Measurements on C3H3N7O3 (P-1) find a volume of 10.86 Å³/atom (150 K, diffraction).
Q: What does rVV10 give for C3H3N7O3 (No. 2)?
A: The average volume per atom is 11 A^3/atom.